compound, symmetry, case, functional, remark, result, observed
AlSc3N2, "P6_3/mmc, hexagonal", -, r2SCAN, -, average DOS within approximately ±0.4 eV of the Fermi level 0.326 states/eV per atom, -
CaBa3Te4, "Cmmm, orthorhombic", "neutral point defect Ca(Ba) (site 2 of 2), supercell of 32 atoms", HISS, -, calculated maximum gap around the Fermi energy 2.532 eV; calculated energy gap between occupied and unoccupied states 2.532 eV, -
(110) La4Mg5Ca surface, "P4/mmm, tetragonal", thickness t = 11.1 Å, SOGGA, doubtful, average DOS within approximately ±0.2 eV of the Fermi level 1.068 states/eV per atom, -
Zn4Pt5Sc, "P4/mmm, tetragonal", -, PET-OMat-S (machine-learned potential), -, enthalpy of formation -0.69 eV atom⁻¹, -
SrPtO3, R-3, "(10-11) surface, 9.2 Å film", HSE06, -, calculated smallest valence-to-conduction band gap at the same k-point 1.375 eV, -
MgRh2, P63/mmc, "(10-10) surface, 4.4 Å film", PBEsol, -, surface energy γ 1.86 J m-2, -
(100) OsThSi3 surface, "I4mm, tetragonal", thickness t = 12.6 Å, r2SCAN, -, mean distance to the closest neighbouring atom 2.503 Å; geometric slab thickness excluding atomic radii 10.84 Å; shortest nearest-neighbor distance 2.304 Å, -
γ-GaSe, R3m, -, HLE16, -, calculated maximum gap around the Fermi energy 1.633 eV; calculated energy gap between occupied and unoccupied states 1.633 eV, band gap = 2.0 eV
La3Bi2Te, P-3m1, "(11-20) surface, 9.2 Å film", r2SCAN, -, calculated E_g 0.00 eV, -
(100) NbTe4 surface, "P4/mcc, tetragonal", thickness t = 13.0 Å, BEEF-vdW, -, surface energy γ 0.19 J m-2, -
(110) Cu2STe surface, "I-42d, tetragonal", thickness t = 5.8 Å, PBEsol, -, average DOS within approximately ±0.2 eV of the Fermi level 0.664 states/eV per atom, -
Ag5MgCa, "I-4m2, tetragonal", "point defect Cd(Mg), 1 in every 4 substituted", PBEsol, -, average DOS within approximately ±0.4 eV of the Fermi level 0.360 states/eV per atom, -
Ni2Co5Fe7, "P4/mmm, tetragonal", "point defect Al(Co) (site 2 of 3), doped with 20% aluminum", HISS, -, average DOS within approximately ±0.4 eV of the Fermi level 0.192 states/eV per atom; spin polarization near the Fermi level 12.39 %; net μ_spin per cell 30.82 μ_B; largest atomic spin magnetic moment 3.442 μ_B, -
thortveitite (Sc2Si2O7), -, "point defect Bi(Si), 1 in every 8 substituted", r2SCAN, -, calculated maximum gap around the Fermi energy 2.726 eV; calculated energy gap between occupied and unoccupied states 0.936 eV, -
Cu2CdO4, I41/a, "Hg substituting for Cd, 1 in 4", PBEsol, -, substitution energy E_sub 1.80 eV, -
(11-20) Zn3Rh4Mg surface, "R-3m, rhombohedral", thickness t = 4.2 Å, PET-MAD-S 1.6 (machine-learned potential), -, surface energy γ 1.76 J m-2, -